Computed values

At the PBE level, cubic barium tin titanium oxide Ba₂SnTiO₆ in Fm3̄m, #225 shows an energy relative to the P4/mmm phase of -12.99 meV/atom.
According to PBE, an isolated sheet of ordered ZrS₀.₅Se₁.₅ has a mean nearest-neighbour (NN) spacing of 2.632 angstrom, a thickness t measured between outermost atomic centres of 3.299 angstrom, an a-axis lattice constant of 3.771 angstrom, a lattice parameter b of 13.05 angstrom and an average distance from the Zr site to its 6 nearest neighbors of 2.673 angstrom.
At the PBEsol level, tetragonal O₃PbTi in P4mm, #99 (uniaxial strain ∥ [100]: +1.2%) shows an energy difference ΔE with respect to the unstrained lattice of 0.717 meV/atom and an applied uniaxial stress (σ > 0 for tension) of 1.583 GPa.
At the PBEsol level, orthorhombic GeMgO₄Zn in Imma, #74 (uniaxial strain ∥ [100]: -2%) shows a V/N of 10.5 Å3/atom.
According to GW (G₀W₀@PBE), rutile HfO₂ (+1.6% (001) biaxial strain) has a computed energy band gap of 5.65 eV. As measured, unstrained HfO2 (phase not stated) has a band gap of 5.65 eV (300 K).
According to PET-OMat-S (machine-learned potential), orthorhombic Pt-Ag-Cu-Al compound PtAgCuAl in Pmmm, #47 (uniaxial strain ∥ [001]: +2.4%) has an energy difference ΔE with respect to the unstrained lattice of 2.781 meV/atom and an applied uniaxial stress (σ > 0 for tension) of 2.487 GPa.
According to r²SCAN, orthorhombic cadmium mercury zinc telluride CdHgZnTe₃ in Imm2, #44 (+1.5% (001) biaxial strain) has a computed minimum direct band gap of 0.639 eV.
At the PBEsol level, orthorhombic Hf-V-Re compound HfVRe in Imma, #74 (uniaxial strain ∥ [100]: +2%) shows an a-axis lattice constant of 5.263 angstrom, a lattice parameter b of 5.169 angstrom, a cell length c of 7.237 angstrom, a theoretical density of 14.03 g/cm³, a mean nearest-neighbour (NN) spacing of 2.722 angstrom and a shortest center-to-vertex distance in the V coordination polyhedron of 2.583 angstrom.
According to HSE06, an isolated sheet of SSeW (+1.5% in-plane biaxial strain) has a computed minimum direct band gap of 2.116 eV.
According to WC, cubic nickel sulfide NiS in Fm3̄m, #225 (+1% (001) biaxial strain) (remark: doubtful: it includes the strain energy of another functional's geometry) has an energy difference ΔE with respect to the unstrained lattice of 1.581 meV/atom.
According to rSCAN, trigonal HfSe₂Te₂Zr in P3̄m1, #164 (+3% (0001) biaxial strain, out-of-plane dimension fixed) has a density of states N(E) averaged over approximately E_F ± 0.2 eV of 0.192 states/eV per atom.
According to mBJ, monoclinic lead magnesium selenide PbMgSe₂ in Cm, #8 has a hole eff. mass (directional harmonic avg.) of 0.203 m_0.
At the PBEsol level, tetragonal calcium strontium tin oxide CaSrSn₂O₆ in P4/mmm, #123 (remark: doubtful) shows a hole eff. mass (directional harmonic avg.) of 0.989 m_0.
At the revPBE level, bct In (remark: doubtful: the k-mesh, or the interpolation on it, may be too coarse) shows a density of states N(E) averaged over approximately E_F ± 0.4 eV of 0.523 states/eV per atom.
At the r²SCAN level, BrCsI₂Sn perovskite in P4/mmm, #123 (+0.75% (001) biaxial strain) shows an a-axis lattice constant of 6.310 angstrom, a cell length c of 5.807 angstrom, a theoretical density of 4.203 g/cm³, a mean nearest-neighbour (NN) spacing of 3.281 angstrom, a shortest center-to-vertex distance in the I coordination polyhedron of 3.155 angstrom and a longest I–X distance (X = first-shell neighbor) of 3.155 angstrom.
According to PBE, Ag3BO3 in R-3c (-0.75% biaxial strain in the (0001) plane) has an ε_zz (z normal to the (0001) plane) of 1.734 %.
At the SevenNet-0 (machine-learned potential) level, cubic zinc fluoride ZnF₂ in Fm3̄m, #225 shows a V/N of 10.8 Å3/atom. As measured, ZnF2 (P42/mnm) has a volume of 11.56 Å³/atom (293 K, diffraction).
At the GW (G₀W₀@PBE) level, tetragonal tin oxide SnO₂ in P4₂/nmc, #137 (with the lattice vectors of ZrO₂) shows a computed energy band gap of 1.83 eV. In the lab, unstrained SnO2 (phase not stated) shows a band gap of 3.6 eV (macroscopic bulk).
At the PET-OMat-S (machine-learned potential) level, AlN₃Ti₄ MAX phase shows a V/N of 11.4 Å3/atom. When AlN3Ti4 (P63/mmc) is measured, the volume is 11.33 Å³/atom (diffraction).
At the vdW-DF-cx level, MnFeCo in I4mm (remark: doubtful) shows a magnetic moment of 0.28 Bohr magnetons per atom.
At the PBE+U level, Co2InGaO5 in P63/mmc shows a computed lowest unoccupied minus highest occupied band energy on the Brillouin-zone sampling grid (can exceed the band gap, 0 if smaller than 0.1 eV) of 0.95 eV.
At the revPBE level, hexagonal MoP shows a density of states N(E) averaged over approximately E_F ± 0.2 eV of 0.405 states/eV per atom and an average electron speed at the Fermi level of 6.001 10⁵ m/s.
According to r²SCAN, TiGa3O6 in R3 (remark: doubtful: it includes the strain energy of another functional's geometry) has a formation energy per atom of -2.29 eV atom⁻¹.
According to PBE, rhombohedral GeS in R3m, #160 (uniaxial strain ∥ [0001]: -1%) has a V/N of 20.9 Å3/atom. Experiment gives unstrained GeS (Pnma) a volume of 20.48 Å³/atom (diffraction).